DFT (r2SCAN) run on Zn2Mo2C (P63/mmc) finished: V/N = 14.5 Å3/atom
SevenNet-0 (machine-learned potential) run on Ti4Ta2CN2 (C2) finished: V/N = 13.0 Å3/atom
hybrid DFT (HSE06) run on CrB-type YGe (Cmcm), +3.6% shear strain between [010] and [100] finished: computed bandgap energy = 0.00 eV; vs experimental value: unstrained YGe (Cmcm): band gap = 0 eV (metallic, no gap)
DFT (r2SCAN) run on V3Zr3C5N (P4/mmm) finished: V/N = 11.2 Å3/atom
DFT (PBEsol) run on Al3AgY3Si2 (P-62m) finished: V/N = 19.4 Å3/atom
PET-OMAD-S (machine-learned potential) run on HgMgS2 (P3m1), uniaxial strain ε = +2.25% along [1-100] finished: strain energy per atom = 1.676 meV/atom, uniaxial stress (tension positive) = 1.018 GPa
hybrid DFT (HSE06) run on B2 PdLi, +3% equibiaxial strain in (111) finished: computed bandgap energy = 0.00 eV
hybrid DFT (HSE06) run on Ag6AsPS8 (Pm) finished: mass per unit volume = 4.652 g cm⁻³, average nearest-neighbor distance ⟨dNN⟩ = 2.280 Å, lattice constant a = 6.629 Å, b-axis length = 7.839 Å, lattice constant c = 6.935 Å, conventional unit cell angle β = 90.09 deg
PET-MAD-S 1.6 (machine-learned potential) run on CuRu4Ti3 (R-3m) finished: VRH shear modulus G = 76.86 GPa, E_VRH = 201.8 GPa, stiffness matrix element C11 = 276.2 GPa, stiffness matrix element C12 = 133.3 GPa, stiffness matrix element C13 = 134.5 GPa, stiffness matrix element C33 = 262.8 GPa
HSE06+D3(BJ) run on TiZrSe4 (P2/m) finished: V/N = 22.0 Å3/atom; vs experimental value: volume = 23.13 Å³/atom (diffraction)
PET-OMat-S (machine-learned potential) run on Pd4HfLu3 (Cm), uniaxial strain ε = -0.8% along [001] finished: strain energy per atom = 0.357 meV/atom, uniaxial stress (tension positive) = -0.717 GPa
rVV10 run on SbO (P-3m1) finished: wavenumber of the lowest-lying optical phonon at the Brillouin zone centre (negative if imaginary) = -185.4 cm^-1